First-principles data

Q: What does r²SCAN+SOC give for LaO8V2Y (I-4m2) (at 6 GPa)?
A: The V/N is 13.6 Å³/atom.

Q: What does HSE06 give for CuSc2CrO6 (C2/m)?
A: The V/N is 10.9 Å³/atom.

Task: estimate the PBEsol+D3 result for CsF6LiPb (P312).
Answer: V/N 18.7 Å³/atom

Task: estimate the HSE06 result for SrC2-II (C2/c).
Answer: V/N 19.3 Å³/atom
In experiments on it, the volume is 19.25 Å³/atom (diffraction).

Q: What does r2SCAN give for Zn3CdO2S2 (C2)?
A: The V/N is 16.3 Å³/atom.

Task: estimate the HSE06 result for Ti2Cu3 (C2/m).
Answer: V/N 13.9 Å³/atom
Measurements on Ti2Cu3 (I4/mmm) find a volume of 13.77 Å³/atom (diffraction).

Task: estimate the PBEsol+U result for CdPbSSe (P-6m2).
Answer: V/N 24.1 Å³/atom

Task: estimate the optB88-vdW result for AgAl2IO3 (Cm).
Answer: V/N 16.2 Å³/atom

Task: estimate the LDA result for AlAsIn2P2 (Cm).
Answer: V/N 24.0 Å³/atom

Task: estimate the PBEsol result for WRh2Cu (I4/mmm).
Answer: V/N 13.5 Å³/atom

Task: estimate the r²SCAN+D3(BJ)-ATM result for As2MgO6 (P-31m).
Answer: V/N 9.9 Å³/atom

Task: estimate the r²SCAN-L result for wurtzite BAs (P63mc) (at 8 GPa).
Answer: V/N 13.1 Å³/atom
In the lab, BAs (F-43m) at ambient pressure shows a volume of 13.63 Å³/atom (diffraction).